Calculated properties

[LDA+U] Mg2InVO6 [R3]: CBM effective mass = 1.12 m0
[r2SCAN] RbAuC₂ [P4/mmm]: calculated Eg^dir = 2.330 eV
[r2SCAN] NaAgTlAlS4 [I-4]: average volume per atom = 24 Å^3/atom
[PET-OMat-S (machine-learned potential)] Ru₃CuCo₃ [R3m]: average volume per atom = 12 Å^3/atom
[HSE06+D3(BJ)] TiPt₂S₅Se [Cm], under uniaxial strain of +1.5% in the [100] direction: calculated Eg^dir = 1.429 eV
[PBEsol] Rh8Ag [I4/mmm]: formation energy from the elements = 0.3 eV atom⁻¹
[LDA] Sb₂Al₂NAs₃ [P4̄m2]: mean density of states in a window of roughly ±0.2 eV centred on EF = 0.420 states/eV per atom
[N12-SX] La₄H₁₁F [Cm]: calculated Eg = 1.8 eV
[SevenNet-l3i5 (machine-learned potential)] La₄CoBi₂ [I4/mmm]: shear modulus (VRH average) = 9.36 GPa, polycrystalline Young's modulus (Hill) = 26.44 GPa, elastic stiffness coefficient c11 = 66.84 GPa, elastic stiffness coefficient c12 = 37.81 GPa, elastic stiffness coefficient c13 = 40.72 GPa, elastic stiffness coefficient c33 = 88.30 GPa
[BEEF-vdW] ordered W₁.₅Mo₀.₅Si [Fmm2], under uniaxial strain of +2% in the [100] direction: average volume per atom = 15 Å^3/atom
[PBEsol] PbMgSeTe [Pmn2₁]: calculated Eg^dir = 1.169 eV
[PBEsol] Ta3WAl12 [Immm]: average volume per atom = 15 Å^3/atom
[PBEsol] CoNi₂Sn₃ [P3̄m1]: average volume per atom = 15 Å^3/atom
[PBEsol] ScCr₂Ge₂ [I4/mmm] (remark: without LO-TO splitting): highest phonon wavenumber at q = 0 (without LO–TO splitting) = 310 1/cm
[r2SCAN] AuCuBr₆ [R3̄], (0001)-plane biaxial strain: -2%: cell length a = 6.445 Å, lattice parameter c = 17.56 Å, ρ_calc = 5.833 g cm⁻³, mean nearest-neighbour distance = 2.539 Å, shortest Au–X distance (X in the first shell) = 2.571 Å, first-shell Au bond distance (max.) = 2.571 Å
[optPBE-vdW] indium monoselenide (InSe) [C2/m], (100)-plane biaxial strain: -1.5%: hole conductivity effective mass (directional harmonic mean) = 0.295 m0, strain-induced change in total energy = 1.875 meV atom⁻¹, average in-plane stress (tensile positive) = -0.688 GPa [experiment: unstrained InSe (gamma-rhombohedral, R3m): hole mass 0.17 m_e (along c, quoted measured value from earlier work)]
[TASK] copper(II) hexafluorozirconate (CuZrF₆) [P2/c]: calculated Eg = 0.4 eV
[HSE06] CaRuPb2O6 [R-3], +4.5% uniaxial strain along [1-100]: calculated Eg = 0.0 eV
[MACE-MPA-0 (machine-learned potential)] Nb₈Ru₃Cu₅ [P4mm]: average volume per atom = 16 Å^3/atom
[PET-MAD-S 1.6 (machine-learned potential)] Pd3Si4 [R-3m], -1.2% biaxial strain in the (0001) plane: average volume per atom = 16 Å^3/atom
[LDA] CdI2-type tin diselenide, +1.5% biaxial (101̄0) strain at constant perpendicular cell length: hole conductivity effective mass (directional harmonic mean) = 0.430 m0
[MACE-MPA-0 (machine-learned potential)] CrCo4Ga3 [Pmmm]: bulk elastic modulus = 176 GPa
[HSE06] RbCdInI₄Br₂ [C2]: average volume per atom = 43 Å^3/atom
[MS-B86bl] NbPdSi [Pnma], (010)-plane biaxial strain: -1.2%: calculated Eg = 0.0 eV
[r2SCAN] Zr₂BiSb₃ [Fmm2]: ρ_calc = 8.381 g cm⁻³, mean nearest-neighbour distance = 2.955 Å, cell length a = 6.278 Å, unit-cell parameter b = 9.849 Å, lattice parameter c = 9.698 Å, average of the 10 shortest interatomic distances from the Zr site = 3.083 Å
[HSE06] HgAsN [P3m1] (remark: doubtful: it relaxed to a cell whose proportions differ from the given one's by over 8%): average volume per atom = 19 Å^3/atom
[PET-OMAD-S+D3(BJ) (machine-learned potential)] Li₂CdGeSe₂Te₂ [Fmm2]: average volume per atom = 26 Å^3/atom
[mBEEF] Sn₃TiSSe₇ [Cm] (remark: doubtful: it includes the strain energy of another functional's geometry): formation energy from the elements = -0.5 eV atom⁻¹
[BEEF-vdW] Pt₂NiAgCo₈ [P2/m], uniaxial [010] strain of +2%, laterally clamped: mean density of states in a window of roughly ±0.4 eV centred on EF = 1.089 states/eV per atom, spin polarization P close to the Fermi level = -70.90 %, largest local magnetic moment (spin contribution) = 1.762 μB
[HSE06] dinickel nitride (Ni₂N) [Pbcn]: average volume per atom = 9 Å^3/atom
[PBEsol] TiMnO4 [P21/c], -2% biaxial strain in the (001) plane (remark: doubtful): hole conductivity effective mass (directional harmonic mean) = 1.798 m0
[r2SCAN] BeAg₂SnSe₄ [I4̄2m], +2% biaxial (001) strain at constant perpendicular cell length: strain-induced change in total energy = 6.733 meV atom⁻¹, average in-plane stress (tensile positive) = 2.162 GPa